Computed values

| Compound | Space group | Method | Atomic volume [Å^3/atom] | experiment |
|---|---|---|---|---|
| O6 Pb1 Sr1 Ta1 Tl1 | R3 | r²SCAN | 14 | - |
| I1 Ir1 Te1 | P2₁/m | r²SCAN+D3 | 28 | - |
| BaInGaH2 | P3m1 | r²SCAN | 19 | - |
| Cs3 Sb7 | R3c | r²SCAN+rVV10 | 46 | - |
| C2 Na2 | Immm | r²SCAN | 18 | volume 18.05 Å³/atom (diffraction) |
| F5 O1 Rb2 Ta1 | I4 | r²SCAN+rVV10 | 18 | - |
| double perovskite Ba₂MnReO₆ | - | r²SCAN | 14 | - |
| Be1 Li1 Pd1 | P4mm | r²SCAN | 13 | - |